Simulation summary

When ordered Cd0.5Hg0.5S0.5Te0.5 (space group #156) ((0001) in-plane biaxial strain of +2%) is calculated with PBEsol (remark: without LO-TO splitting), the highest zone-center phonon frequency is 253 cm⁻¹.

When As2B2In2PSb (space group #5) is calculated with PBE (remark: without LO-TO splitting), the highest zone-center phonon frequency is 624 cm⁻¹.

We ran PET-MAD-S 1.6 (machine-learned potential) on a sheet of ZrSnS4 (+1.6% uniaxial strain in its plane, at right angles to a shortest lattice vector) (remark: without LO-TO splitting) and found that its highest zone-center phonon frequency is 347 cm⁻¹.

We ran PET-OMat-S (machine-learned potential) on ordered Mg0.5Cd0.5Se (space group #156) (remark: without LO-TO splitting) and found that its highest zone-center phonon frequency is 262 cm⁻¹.

We ran LDA on ordered AlP0.5Sb0.5 (space group #160) (remark: without LO-TO splitting) and found that its highest zone-center phonon frequency is 420 cm⁻¹.

We ran PET-OMat-S (machine-learned potential) on AgAl2Co (space group #123) ((001) in-plane biaxial strain of -1.2%) (remark: without LO-TO splitting) and found that its highest zone-center phonon frequency is 323 cm⁻¹.

When a 2D form of GeSSe is calculated with PBE (remark: without LO-TO splitting), the highest zone-center phonon frequency is 361 cm⁻¹.

In the lab, BaSO4 (Pnma) shows a highest zone-centre phonon of 1166 cm⁻¹ (295 K, Raman spectroscopy). We ran SevenNet-0 (machine-learned potential) on BaSO4 (space group Cmcm) (remark: without LO-TO splitting) and found that its highest zone-center phonon frequency is 1038 cm⁻¹.

When Ag2Mg3S4 (space group #215) is calculated with PET-OMat-S (machine-learned potential) (remark: without LO-TO splitting), the highest zone-center phonon frequency is 313 cm⁻¹.

When Ge5Si (space group #164) (-3% biaxial (0001) strain at constant perpendicular cell length) is calculated with PET-OMAD-S (machine-learned potential) (remark: without LO-TO splitting), the highest zone-center phonon frequency is 412 cm⁻¹.

When CuNbO7Se2 (space group #63) is calculated with MACE-MPA-0+D3(BJ) (machine-learned potential) (remark: without LO-TO splitting), the highest zone-center phonon frequency is 853 cm⁻¹.

When LaLuO6Sc2 (space group #146) is calculated with r2SCAN+D3(BJ)-ATM (remark: without LO-TO splitting), the highest zone-center phonon frequency is 672 cm⁻¹.

When PbSi5Sn2 (space group #111) is calculated with PBEsol (remark: without LO-TO splitting), the highest zone-center phonon frequency is 421 cm⁻¹.

We ran PBEsol on Ba2O6ScTa (space group #123) (uniaxial strain ε = +0.5% along [100]) (remark: without LO-TO splitting) and found that its highest zone-center phonon frequency is 753 cm⁻¹.

We ran PET-OMat-S (machine-learned potential) on CoNi3Si2 (space group #164) (remark: without LO-TO splitting) and found that its highest zone-center phonon frequency is 397 cm⁻¹.

We ran CHGNet 0.3.0 (machine-learned potential) on Cu3Au-type Ir3Ta ((001) in-plane biaxial strain of +2.25%) (remark: without LO-TO splitting) and found that its highest zone-center phonon frequency is 108 cm⁻¹.

In experiments on CdS (F-43m), the highest zone-centre phonon is 246 cm⁻¹ (film, 4.1 nm, 100 K, in situ resonant Raman). When wurtzite CdS (space group #186) ((11-20) in-plane biaxial strain of +1.2%) is calculated with PBEsol (remark: without LO-TO splitting), the highest zone-center phonon frequency is 291 cm⁻¹.

Measurements on NiSi (Pnma) find a highest zone-centre phonon of 398 cm⁻¹ (film, Raman scattering at room temperature). When NiSi (space group #59) ((010) in-plane biaxial strain of +3.6%) is calculated with SevenNet-0 (machine-learned potential) (remark: doubtful: it relaxed to a cell whose proportions differ from the given one's by over 8%; without LO-TO splitting), the highest zone-center phonon frequency is 370 cm⁻¹.

When GaAlNSb (space group Pmm2) is calculated with PBE (remark: without LO-TO splitting), the highest zone-center phonon frequency is 701 cm⁻¹.

When MnO3Ru (space group #161) is calculated with CHGNet 0.3.0 (machine-learned potential) (remark: without LO-TO splitting), the highest zone-center phonon frequency is 496 cm⁻¹.

When a 2D form of ordered Mo0.5W0.5S2 is calculated with PBEsol (remark: without LO-TO splitting), the highest zone-center phonon frequency is 460 cm⁻¹.

When a sheet of MoTe2 (+0.5% biaxial strain in its plane) is calculated with LDA (remark: without LO-TO splitting), the highest zone-center phonon frequency is 295 cm⁻¹.

When Al2C4Hf3Nb3 (space group #156) is calculated with SevenNet-l3i5 (machine-learned potential) (remark: without LO-TO splitting), the highest zone-center phonon frequency is 656 cm⁻¹.

When AgCuIn4 (space group #97) (uniaxial strain ε = +3% along [001]) is calculated with PET-MAD-S 1.6 (machine-learned potential) (remark: without LO-TO splitting), the highest zone-center phonon frequency is 158 cm⁻¹.